Computed values

r2SCAN+rVV10 predicts that the trigonal ZrGe2O6 (11-20) surface (space group P-31m) has a surface energy γ of 1.65 J m⁻². r2SCAN+rVV10 predicts that InGaSeS (space group R3m) has a magnetic moment per atom of 0.00 μB per atom. r2SCAN+rVV10 predicts that rhombohedral Sc3TiN4 (space group R-3m) has a density of 4.61 g cm⁻³, an energy above the convex hull of competing phases of 4 meV atom⁻¹, a cohesion energy of 6.79 eV per atom and a D(EF) of 0.17 per eV per atom. r2SCAN+rVV10 predicts that Lu2Be2SiO7 (space group P-421m) has a density of 6.97 g cm⁻³, an energy above the convex hull of competing phases of -9 meV atom⁻¹ and a cohesion energy of 6.94 eV per atom. r²SCAN gives monoclinic La2Hf2O7 (lanthanum hafnate) (space group P2_1/c) a density of 6.95 g cm⁻³, an energy above the convex hull of competing phases of 171 meV atom⁻¹ and a cohesion energy of 7.36 eV per atom. Measurements on La2Hf2O7 (pyrochlore, Fd-3m) find a density of 7.84 g/cm³. r2SCAN+rVV10 gives In2S3 (space group R-3m) an elastic shear modulus of 22 GPa and a Young's modulus of elasticity of 57 GPa. r2SCAN+rVV10 gives RbCuZrTe3 (space group Cmcm) a volume per atom of 30.4 Å³/atom. the study of a defect (r2SCAN, against HSE06's band edges) predicts that Cu on Si's site in SiO2 (space group Ibam) has a ΔHf of the defect at EF = E_VBM + Eg/2 in its most favorable growth limit of 3.09 eV. r²SCAN gives orthorhombic BiV3O9 (space group C222_1) an electronic contribution to the dielectric constant from r2SCAN of 4.41. an estimate of Ce³⁺'s light (PBEsol ΔSCF and a learned potential's force constants, scaled to measurement) gives rhombohedral Y2O3 (yttrium oxide) (space group R-3) an est. Ce(III) 5d-to-4f transition energy in emission of 2.39 eV. r2SCAN+U gives NiTiTeO6 (space group P-31c) a maximum on-site magnetic moment of 1.76 Bohr magnetons, a magnetic polarization J of 0.00 T and an energy of the lowest non-ferromagnetic order relative to the ferromagnetic state of -4 meV per magnetic atom. r²SCAN gives Y2Si (space group Cmcm) a volume per atom of 26.1 Å³/atom. r²SCAN gives the V_O^0 defect in cubic Ca4Ta6O19 (space group I23) (O-rich) an E_f of 5.29 eV. r2SCANh gives Ba8Pt8Te8SeO47 (space group P1) a magnetic moment per atom of 0.00 μB per atom. r²SCAN gives rhombohedral Sc2Ti2N3 (space group R-3m) a magnetic moment per atom of 0.00 μB per atom. r²SCAN gives Lu at infinite dilution in beta-zirconium monosilicide (space group Cmcm) a solution energy of Lu relative to its pure element of -1.61 eV, a Lu solution enthalpy at saturation of 0.07 eV and a Lu solute misfit volume ΔV of 3.2 Å³. HSE predicts that trigonal Al72SbO72N23 (space group P3m1) has a calculated band gap with SOC of 2.97 eV. HSE06+D3 gives gamma-GeTe (space group Pnma) a volume per atom of 27.1 Å³/atom. In experiments on GeTe (Fm-3m), the volume is 26.81 Å³/atom (diffraction). optB86b-vdW predicts that tetragonal Nb3Se2 (space group I4/mmm) has a volume per atom of 19.5 Å³/atom. r²SCAN predicts that the monoclinic Ag2CdSiS4 (0 1 1) surface (space group Pc) has a surface energy γ of 0.30 J m⁻². r2SCAN, at 300 K with vibrations predicts that tetragonal ZrMoN (space group P4/nmm) has a r2SCAN volume at room temperature including vibrational effects of 13.56 Å³/atom. r²SCAN gives monoclinic GdCuS2 (space group P2_1/c) (remark: the magnetic order is undecided) a magnetic moment per atom of 0.00 μB per atom. r2SCAN+rVV10 predicts that Ni2MnTe3 (space group P21/m) has a layer exfoliation energy of 26.0 meV/Å² and an exfoliation energy excluding the vdW contribution of 7.7 meV/Å². r²SCAN gives ThCr2Si2-type SmCo2Si2 (remark: 4f moments left out) a magnetic moment per atom of 0.00 μB per atom.